First-principles data

Task: estimate the PET-MAD-S 1.6 (machine-learned potential) result for Mo$_2$As$_3$ [C2/m, no. 12].
Answer: mean atomic volume 17.8 Å^3/atom

Q: What does PET-MAD-S 1.6 (machine-learned potential) give for V$_2$PdCuS$_4$ [P312, no. 149]?
A: The mean atomic volume is 16.0 Å^3/atom.

Q: What does DFT (r2SCAN) give for SnCd$_3$STe$_3$ [P3m1, no. 156]?
A: The mean atomic volume is 34.0 Å^3/atom.

Task: estimate the DFT-PBEsol result for rubidium niobate (RbNbO$_3$) [R3m, no. 160].
Answer: mean atomic volume 13.4 Å^3/atom
In experiments on RbNbO3 (P-1), the volume is 17.24 Å³/atom (diffraction).

Q: What does DFT (r2SCAN) give for Ti$_5$Te$_4$ [I4/m, no. 87] ([110] axis strained uniaxially by -1%)?
A: The mean atomic volume is 21.6 Å^3/atom.
Measurements on unstrained Ti5Te4 (I4/m) find a volume of 21.65 Å³/atom (diffraction).

Task: estimate the r2SCAN+rVV10 result for gray arsenic ((0001) biaxial strain, ε = -1.2%).
Answer: mean atomic volume 22.0 Å^3/atom
In the lab, unstrained As (R-3m) shows a volume of 21.33 Å³/atom (78 K, diffraction).

Q: What does SevenNet-0 (machine-learned potential) give for CrTiNbN$_3$ [P3m1, no. 156] ((10-10) biaxial strain, ε = +0.75%)?
A: The mean atomic volume is 9.9 Å^3/atom.

Task: estimate the r2SCAN+rVV10 result for Ge$_3$Bi$_2$Te$_6$ [R-3m, no. 166].
Answer: mean atomic volume 30.2 Å^3/atom
Experimentally, Ge3Bi2Te6 (R3m) has a volume of 28.37 Å³/atom (diffraction).

Task: estimate the PET-OMat-S (machine-learned potential) result for Ti$_2$CSn MAX phase.
Answer: mean atomic volume 15.1 Å^3/atom

Task: estimate the r2SCAN+D3(BJ) result for CdAl$_2$SnO$_6$ [P-3m1, no. 164] ((0001) biaxial strain, ε = -1%).
Answer: mean atomic volume 11.6 Å^3/atom

Q: What does AM05+U give for CaGdPTe [R3m]?
A: The mean atomic volume is 27.0 Å^3/atom.

Q: What does DFT-PBEsol give for Ba$_2$CaMgCd$_2$Sb$_2$As$_2$ [Cm, no. 8]?
A: The mean atomic volume is 28.8 Å^3/atom.